| crystal | space group | case | method | remark | calculated band gap [eV] | experimental value |
|---|---|---|---|---|---|---|
| cubic perovskite SrSiO3 | - | P = 5 GPa | DD-r2SCANH | - | 6.62 | - |
| cubic NbAl | P2_13, cubic | - | HSE06 | - | 0.00 | - |
| trigonal InGa5Sb6 | P3m1, trigonal | - | HSE12s | - | 0.44 | - |
| monoclinic NbSn2PtTe8 | P2/m, monoclinic | - | r2SCAN+D3(BJ) | - | 0.00 | - |
| rhombohedral Mg2Pb2SnS5 | R3m, rhombohedral | - | HSE06 | - | 0.77 | - |
| Bi2OS2 | P4/nmm | +4.5% shear strain between [001] and [100] | HSE12+SOC | - | 0.70 | unstrained Bi2OS2 (tetragonal layered, CeOBiS2 type, P4/nmm): band gap 0.99 eV (powder, diffuse reflectance) |
| tetragonal La3In2 | I4/mmm, tetragonal | - | r2SCAN | doubtful: it relaxed to a cell whose proportions differ from the given one's by over 8% | 0.00 | - |
| hexagonal KF2H | P6_3/mmc, hexagonal | - | HSE06 | - | 8.75 | - |
| tetragonal AgGaGeSe4 | I-4, tetragonal | +1.2% axial strain in the [100] direction | HSE06 | - | 2.16 | unstrained Ag0.5Ga0.5Ge0.5Se2 (alloy, I-42d): band gap 2.01 eV (UV-Vis diffuse reflectance) |
| MgCd3SeTe3 | Pmm2 | -1% uniaxial strain along [010] | vdW-DF-cx | - | 0.76 | - |
| tetragonal IrIn6 | P4/mmm, tetragonal | biaxial ε_∥ = +1.5%, (110) plane | r2SCAN | - | 0.00 | - |
| monoclinic Sn3SSe2 | C2/m, monoclinic | - | SOGGA | - | 0.00 | - |